Calculated properties

When Mg3HgZn4Se8 [P3m1] (-3% biaxial strain in the (0001) plane, other dimensions held) is calculated with r²SCAN, the theoretical minimum direct band gap is 1.088 eV.

When HgZn5S5Se [P3m1] is calculated with HSE, the theoretical minimum direct band gap is 2.057 eV and the median of the optical transition energies is 7.226 eV.

We ran LDA on chalcopyrite silver thioaluminate and found that its theoretical minimum direct band gap is 1.797 eV. When it is measured, the band gap is 3.19 eV (the energy of the direct band-edge exciton, at 300 K, by thermoreflectance spectroscopy, on a single crystal).

When thallous telluride (Tl2Te) [No. 164] (ε_biax = +4.5% in the (0001) plane) is calculated with HSE, the theoretical minimum direct band gap is 1.312 eV and the average in-plane stress (tensile positive) is 1.153 GPa.

When Ag2CdGeS3Se [No. 8] is calculated with evGW0@r2SCAN, the theoretical minimum direct band gap is 1.372 eV.

When Ge5SSe2Te2 [No. 166] (under 1 GPa pressure) is calculated with HSE, the theoretical minimum direct band gap is 0.394 eV.

When CaMn2O5 [No. 59] (+2% [001] uniaxial strain) is calculated with HSE, the theoretical minimum direct band gap is 2.139 eV and the largest local magnetic moment (spin contribution) is 2.827 μB.

We ran HSE on Cu2HgGa2S5 [No. 8] and found that its theoretical minimum direct band gap is 1.178 eV.

We ran HSE on PbMgSe2 [No. 59] and found that its theoretical minimum direct band gap is 1.962 eV.

When a two-dimensional crystal of ordered GeSe0.5Te0.5 (uniaxial strain ε_xx = +1.5%, x ∥ shortest lattice vector) is calculated with GGA-PBEsol, the theoretical minimum direct band gap is 0.755 eV.

We ran r2SCANh on LiHg2GaTe4 [No. 82] and found that its theoretical minimum direct band gap is 1.342 eV.

When Mg2Cd5O7 [No. 44] is calculated with HSE, the theoretical minimum direct band gap is 1.694 eV.

We ran MS-B86bl on Sn4PbCdSe6 [No. 12] and found that its theoretical minimum direct band gap is 0.290 eV.

We ran LAK on chalcopyrite cadmium tin diarsenide and found that its theoretical minimum direct band gap is 0.283 eV. Measurements on it find a band gap of 0.26 eV (chalcopyrite).

We ran r2SCAN+rVV10 on tricalcium divanadate (Ca3V2O8) [No. 12] and found that its theoretical minimum direct band gap is 3.988 eV. In the lab, Ca3V2O8 (R3c) shows an optical gap of 3.55 eV (powder, UV-vis diffuse reflectance onset).

When Ge3Si3C2 [Pmm2] is calculated with HSE, the theoretical minimum direct band gap is 0.509 eV.